Experimentally, WTe2 (Pmn21) has a work function of 4.9 eV ((001) face, laser ARPES). According to DFT-LDA, an atomically thin sheet of orthorhombic WTe2 (1 layer) has a workfunction of 4.56 eV. According to vdW-DF, the (101) surface of CoIrSi4 (P4/mmm) (6.4 Å film) has a workfunction of 5.03 eV. At the GGA-PBEsol level, a (100)-oriented Lu2Al2GeSi surface (Imm2) (7.9 Å film) shows a workfunction of 3.73 eV. At the GGA-PBEsol level, a (11-20)-oriented ZrTiVN3 surface (P3m1) (9.1 Å film) shows a workfunction of 3.07 eV. At the GGA-PBEsol level, a (0001)-oriented PaPt3 surface (P63/mmc) (5.0 Å film) shows a workfunction of 4.72 eV. At the GGA-PBEsol level, a (11-20)-oriented HfMoN2 surface (P-6m2) (7.4 Å film) shows a workfunction of 3.98 eV. According to DFT-LDA, a thin (110)-oriented layer of Cr2Al (about 8 Å thick, with Si for the outermost Al) has a workfunction of 4.77 eV. According to GGA-PBE, the (110) surface of InLiO (P4/mmm) (6.4 Å film) has a workfunction of 3.81 eV. According to GGA-PBE, a (11-20)-oriented TiMoC surface (P3m1) (6.0 Å film) has a workfunction of 3.52 eV. At the GGA-PBE level, a (110)-oriented RuNiSi2 surface (P4/mmm) (8.2 Å film) shows a workfunction of 4.70 eV. At the r²SCAN level, a (110)-oriented Ru2PtNi2Al5 surface (P4/mmm) (8.5 Å film) shows a workfunction of 4.81 eV. According to GGA-PBE, a (010)-oriented W3Mo surface (Cmmm) (6.7 Å film) has a workfunction of 4.79 eV. According to DFT-LDA, a (001)-oriented Sc2AlN3 surface (Immm) (4.6 Å film) has a workfunction of 3.56 eV. Experimentally, ZrN (Fm-3m) has a work function of 3.9 eV. At the GGA-PBEsol level, the (10-10) surface of ZrN (P63/mmc) (10.9 Å film) shows a workfunction of 3.41 eV. At the optB88-vdW level, a (100) film of WNb (about 10 Å thick) shows a workfunction of 4.20 eV. At the vdW-DF-C09 level, a (100)-oriented NiCu surface (C2/m) (4.0 Å film) shows a workfunction of 5.17 eV. According to GGA-PBEsol, a (0001) film of WSi2 (about 9 Å thick, with V for the outermost W) has a workfunction of 4.17 eV. Measurements on TiSi2 (Fddd) find a work function of 3.95 eV. At the GGA-PBE level, a (010)-oriented C54 TiSi2 surface (Fddd) (8.2 Å film) shows a workfunction of 4.51 eV. At the rev-vdW-DF2 level, a thin (001)-oriented layer of VC (about 8 Å thick, with Zr for the outermost V) shows a workfunction of 4.61 eV. According to TPSS, a (100)-oriented Ta2Nb3N5 surface (C2) (20.7 Å film) has a workfunction of 3.04 eV. In experiments on TiN (Fm-3m), the work function is 4.7 eV. According to rev-vdW-DF2, a (001)-oriented rocksalt TiN surface (Fm-3m) (10.6 Å film) has a workfunction of 3.17 eV. According to GGA-PBE, the (110) surface of Heusler Co2MnSi (Fm-3m) (3.9 Å film) has a workfunction of 4.49 eV. According to GGA-PBEsol, a (100) film of VO2 (about 9 Å thick, with S for the outermost O) has a workfunction of 5.89 eV. According to DFT-LDA, a (110)-oriented CoAgAl2 surface (P4/mmm) (6.1 Å film) has a workfunction of 4.78 eV. At the WC level, the (11-20) surface of HfZr (P-6m2) (9.5 Å film) shows a workfunction of 3.22 eV. At the DFT-LDA level, an atomically thin sheet of NbNBr (P3m1) (2 layers) (remark: doubtful) shows a workfunction of 4.95 eV. According to GGA-PBEsol, the (100) surface of Mn2FeGe (Ama2) (6.2 Å film) (remark: doubtful) has a workfunction of 4.72 eV. According to r²SCAN, a thin (10-10)-oriented layer of MnSb (about 10 Å thick, with As for the outermost Sb) has a workfunction of 4.71 eV. According to rev-vdW-DF2, an atomically thin sheet of VOCl (Pmmn) (2 layers) has a workfunction of 5.36 eV. According to GGA-PBEsol, a (110) film of TaV4 (about 8 Å thick ({321} on the underlying cubic axes), with Ti for the outermost V) has a workfunction of 3.78 eV. According to rev-vdW-DF2, a sheet of HfZrSe2Te2 (Cm) (2 layers) (remark: doubtful) has a workfunction of 5.06 eV. According to optB88-vdW, a sheet of ZrSnSe4 (P2/m) (1 layer) has a workfunction of 6.22 eV.